DFT results

## matlockite-type BaFI (space group P4/nmm)
DFT (PBE) results
volume: 29.1 Å³/atom
experimental value: volume 28.74 Å³/atom (diffraction)